DFT results

| formula | symmetry | system | theory | result | observed |
|---|---|---|---|---|---|
| rhombohedral Hf3 S8 Zr1 | R-3m | ε_[1-100] = +2.4%, uniaxial | optB88-vdW | average electron effective mass 0.50 mₑ | - |
| monoclinic Co4 Fe5 Ni1 | P2/m | - | DFT-PBEsol | magnetization M 2.1 μB per atom | Co4 Fe5 Ni1 (alloy, Im-3m): saturation moment per atom 2.126 μB (300 K, VSM saturation at room temperature) |